Within HSE06, CsCdTlCl6 in #149 ((0001) biaxial strain, ε = -1.5%) is found to have a calculated band-gap energy of 3.48 eV. Al2NP in #156 (at p = 2.5 GPa) was studied in r2SCAN, where its relative volume change equals -1.942 %. MoP2 in #36 ((100) biaxial strain, ε = -1%) was studied in PET-MAD-S 1.6 (machine-learned potential) (remark: without LO-TO splitting), where its highest Γ-point phonon frequency equals 497 cm-1. Cs3KLi2P2 in #6 (+2.25% shear, axes [001] and [010]) was studied in PBEsol, where its lowest Γ-point phonon frequency excluding acoustic modes (imaginary reported as negative) equals 39.78 cm-1. Within PET-MAD-S 1.6 (machine-learned potential), LiZn2InO4 in I-42m is found to have an elastic stiffness constant C44 of 57.15 GPa and a Hill-averaged Poisson ratio of 0.359. Within PBEsol, Cu2ZnY2Se5 in #8 is found to have an average electron effective mass of 0.28 m_e. CaZnSi2 in R-3m (on the lattice of CaZnGa2) was studied in r2SCAN+D3(BJ)+SOC, where its calculated band-gap energy equals 0.00 eV. B2NP in #115 ((110) biaxial strain, ε = -1.5%) was studied in GFN1-xTB (tight binding) (remark: without LO-TO splitting), where its highest Γ-point phonon frequency equals 964 cm-1. Within PET-OMat-S (machine-learned potential), CaAuSb in #186 (+2.4% uniaxial strain parallel to [1-100]) is found to have an energy relative to the unstrained structure of 2.991 meV per atom and a uniaxial stress (+ tensile, − compressive) of 1.504 GPa. H3SBr in R3m (+3% uniaxial strain along [1-100]) was studied in PET-OMat-S+D3(BJ) (machine-learned potential) (remark: without LO-TO splitting), where its highest Γ-point phonon frequency equals 2106 cm-1. Within r2SCAN, B2PSb in #160 (at p = 12 GPa) is found to have a lattice constant a of 3.375 angstrom, a cell length c of 16.66 angstrom, a ρ of 5.285 g/cm3, an average nearest-neighbour interatomic distance of 1.982 angstrom, a shortest B–neighbor distance in the first coordination shell of 1.883 angstrom and a longest B bond length in the first coordination shell of 2.231 angstrom. Within PBEsol, D022 HfAl3 is found to have a mean density of states in a window of roughly ±0.2 eV centred on E_F of 0.320 states/eV per atom and a mean carrier speed at the Fermi energy of 6.422 10⁵ m/s. Within LDA, Cs2RbInF6 in #148 (remark: doubtful) is found to have a directionally averaged hole effective mass (harmonic mean) of 2.227 m_e. Au6As2O6SeS in #146 was studied in MACE-MPA-0 (machine-learned potential), where its lowest Γ-point phonon frequency excluding acoustic modes (imaginary reported as negative) equals 27.89 cm-1. Within PBEsol+SOC, YTa2Ru3 in #123 is found to have a mean density of states in a window of roughly ±0.2 eV centred on E_F of 0.740 states/eV per atom. LiY2C3O9F in P-6m2 was studied in PBEsol, where its mean atomic volume equals 10.3 Å^3/atom. chalcopyrite CuGaSe2 was studied in PBEsol, where its elastic stiffness constant C44 equals 42.09 GPa, its Hill-averaged Poisson ratio equals 0.310, its longitudinal wave speed c_L in a polycrystal equals 4.459 km/s, its transverse sound velocity v_t of the polycrystalline aggregate equals 2.339 km/s and its θ_D from elastic constants equals 280.0 K. In experiments on it, the Debye temperature is 280 K (chalcopyrite). Ta2Ru2RhCo3 in #12 was studied in OFR2, where its mean atomic volume equals 13.1 Å^3/atom. Within HSE06, Ba4SeTe3 in #47 is found to have a formation enthalpy of -2.10 eV/atom. Al4Se5S in #1 was studied in SOGGA, where its mean atomic volume equals 23.5 Å^3/atom. KLi2SbSe4 in I-42m was studied in DD-PBE0, where its calculated band-gap energy equals 2.66 eV. Within PBEsol, BaSnF6 in #148 is found to have a calculated band-gap energy of 5.25 eV. Zr2Ru3IrSi3 in #38 was studied in PBEsol, where its formation enthalpy equals -0.84 eV/atom. Within GLLB-SC, Pb2SeS3 in #6 is found to have a directionally averaged hole effective mass (harmonic mean) of 0.392 m_e. In2C3N6 in #12 (cell parameters taken from Y2C3N6) was studied in PBEsol, where its lowest Γ-point phonon frequency excluding acoustic modes (imaginary reported as negative) equals -145.2 cm-1. Within PBEsol, La4Ni3PtZn2 in #8 is found to have an average bond length from Ni to its 10 closest atoms of 2.862 angstrom and an average bond length from Pt to its 10 closest atoms of 2.906 angstrom. β-MoSi2 was studied in PET-OMat-S+D3(BJ) (machine-learned potential), where its mean atomic volume equals 13.1 Å^3/atom. Measurements on MoSi2 (I4/mmm) find a volume of 13.42 Å³/atom (diffraction). LiLuPdSn in F-43m was studied in LDA, where its formation enthalpy equals -0.86 eV/atom. FeMn3Al4 in #123 was studied in LDA, where its mean density of states in a window of roughly ±0.2 eV centred on E_F equals 0.780 states/eV per atom, its near-E_F spin polarization equals -25.52 % and its largest local magnetic moment (spin contribution) equals 2.274 μB. Within HSE12s, AlNbO4 in #109 (+2.25% shear, axes [001] and [100]) (remark: without LO-TO splitting) is found to have a highest Γ-point phonon frequency of 904 cm-1. Within r2SCAN, TaNb2N3 in #123 is found to have a mean atomic volume of 12.7 Å^3/atom. Within r2SCAN+D3(BJ)-ATM, Y2S3 in R-3c is found to have a mean atomic volume of 25.1 Å^3/atom. Measurements on Y2S3 (P21/m) find a volume of 23.57 Å³/atom (293 K, diffraction).